## NbWNi6 (P4/mmm)
DFT-r2SCAN results
bulk modulus B0: 250 GPa

## CuAu-ordered GaAlAs₂
DFT-r2SCAN results
bulk modulus B0: 74 GPa

## La₃GaSe₂ (Immm)
r2SCAN+rVV10 results
bulk modulus B0: 65 GPa

## MAX-phase Zr₂InN
DFT-r2SCAN results
bulk modulus B0: 143 GPa

## LaYO3 (Ibca)
DFT-r2SCAN results
bulk modulus B0: 133 GPa

## α-Ta₂C (P3̄m1)
DFT-r2SCAN results
bulk modulus B0: 273 GPa

## Sc4Pb2O (I4/mmm)
DFT-r2SCAN results
bulk modulus B0: 86 GPa

## Ni2P (P-62m)
DFT-r2SCAN results
bulk modulus B0: 209 GPa

## MgZn4Se5 (I-4)
DFT-r2SCAN results
bulk modulus B0: 62 GPa

## tetragonal Mo2B (I4/mcm)
DFT-r2SCAN results
bulk modulus B0: 305 GPa
observed: bulk modulus = 310 GPa (powder, XRD in a diamond anvil cell to 40 GPa)

## CaLa₅Se₈ (I4̄)
DFT-r2SCAN results
bulk modulus B0: 62 GPa

## Ba₃Sb₂O₈ (R3̄m)
DFT-r2SCAN results
bulk modulus B0: 73 GPa

## MgCdZn₂S₄ (I4̄2m)
DFT-r2SCAN results
bulk modulus B0: 68 GPa

## K₂HfO₃ (Pnma)
DFT-PBEsol results
bulk modulus B0: 50 GPa

## MoCoB (Pnma)
DFT-r2SCAN results
bulk modulus B0: 329 GPa

## FeSi-type TcSi
DFT-r2SCAN results
bulk modulus B0: 242 GPa

## CaLaI5 (Cmcm)
r2SCAN+rVV10 results
bulk modulus B0: 16 GPa

## SrAu₂ (P6/mmm)
DFT-r2SCAN results
bulk modulus B0: 59 GPa

## MgNi₄Ga₃ (R3̄m)
DFT-r2SCAN results
bulk modulus B0: 149 GPa

## MgCoSi₂ (Cmcm)
DFT-r2SCAN results
bulk modulus B0: 117 GPa

## CoNiSi₄ (R3̄m)
DFT-r2SCAN results
bulk modulus B0: 188 GPa

## Y₂FeC₂ (C2/m)
DFT-r2SCAN results
bulk modulus B0: 100 GPa

## Y₂Zn₅Si (Cmcm)
DFT-r2SCAN results
bulk modulus B0: 90 GPa